As measured, AlAs (F-43m) has a smallest direct gap of 3.03 eV (zincblende, 300 K, excitonic gap, high impurity content, photoluminescence), a band gap of 2.16 eV and a density of 3.76 g/cm³ (zincblende).
Q: What does HSEsol give for zinc-blende AlAs [F-43m, no. 216]?
A: The calculated minimum direct band gap is 2.90 eV, the calculated band gap in the presence of spin-orbit coupling is 1.89 eV and the ρ is 3.75 g cm⁻³.

Task: estimate the r²SCAN with the coupling to phonons result for Ti2InO [P63/mmc] (spin-orbit: if heavy).
Answer: Sommerfeld coefficient γ (r2SCAN, SOC-corrected where applicable) 13.92 mJ/(mol K²)

Q: What does r²SCANh give for Rb4FeCrO8 [P2_1/m, no. 11]?
A: The ΔHf is -1.76 eV atom⁻¹.

Q: What does r²SCAN+DMFT at 600 K with a fixed double counting give for Mn3NTe [Pm-3m, no. 221] (double counting: fixed, bands: r2scan, kelvin: 600)?
A: The relative resistivity variation (assumed scattering rate 1/τ → 0.1/τ) is 3 %, the paramagnetic PF (DMFT, 600 K) is 2.9 μW/(cm K²) and the κe(600 K) from paramagnetic DMFT is 4.1 W/(m K).

Experiment gives BaSi2O5 (Pnma) a formation enthalpy of -2553 kJ/mol, or -3.307 eV/atom (298 K, calorimetry).
Task: estimate the r²SCAN+rVV10 result for low-BaSi2O5.
Answer: ΔHf -3.21 eV atom⁻¹

Q: What does r²SCAN, for the best-conducting or the mean polarisation give for MnSn2Sb3Te2 [R-3m, no. 166] (remark: above a zero of ε1 at 0.64 eV that is too damped to count)?
A: The lowest plasmon resonance energy (max-conductivity or avg. polarization) is 15.21 eV.

Task: estimate the DFT (r2SCAN) result for Mg6Cd2SeS7 [P3m1] (temperature: 300).
Answer: κL along the highest-κ direction at 300 K (r2SCAN, BTE) 14.29 W/(m K), isotropic average of the lattice thermal conductivity tensor at 300 K without isotopic disorder (phonon Boltzmann equation, r2SCAN meta-GGA) 10.87 W/(m K), four-phonon (4ph) share of scattering among the phonons responsible for heat transport at 300 K from the Peierls–Boltzmann equation in r2SCAN 15.3 %, mean free path above which phonons carry half of the heat at 300 K (Boltzmann transport, r²SCAN) 35.1 nm, r2SCAN-BTE κl ∥ a at 300 K 14.29 W/(m K) and b-axis κl at T = 300 K obtained by solving the BTE with the r²SCAN functional 14.29 W/(m K)

Q: What does r²SCAN+rVV10 give for Rb6PdGe4Cl24 [Cm, no. 8]?
A: The calculated bandgap energy is 1.45 eV.

Q: What does DFT (r2SCAN) give for the (11-20) face of Mg8Cd2SeS9 [P3m1, no. 156]?
A: The E_vac − E_VBM is 6.00 eV.

Task: estimate the DFT (r2SCAN) result for Li3Pd2Tl4 [P-3m1, no. 164].
Answer: magnetic moment 0.00 μ_B/atom

Task: estimate the r²SCAN+rVV10 result for La2RuCN2 [Immm, no. 71].
Answer: ΔHf -0.79 eV atom⁻¹

Measurements on NaVO3 (β, metamunirite, Pnma) find a density of 2.92 g/cm³ (calculated from unit cell, X-ray).
Q: What does r²SCAN+U give for NaVO3 [Amm2]?
A: The ρ is 3.62 g cm⁻³ and the formation energy with respect to competing phases is 68 meV/atom.

Q: What does r²SCAN+rVV10 give for thiospinel CoRh2S4?
A: The K0 is 108 GPa.

Task: estimate the r²SCAN, from the optical spectrum result for BaTa3O8 [Cmmm, no. 65].
Answer: ωp,intra 2.39 eV

Q: What does r²SCANh give for Rb4Hf4Ge3O16 [P-4, no. 81]?
A: The calculated bandgap energy is 4.81 eV.

Task: estimate the phonons alone in r²SCAN, at 300 K result for TiBeGe [P6_3/mmc, no. 194] (spin-orbit: if heavy).
Answer: ρph(300 K) from r2SCAN with any SOC correction 18.46 uOhm cm and electron λ_mfp (300 K, r2SCAN, any SOC correction applied) 15.4 nm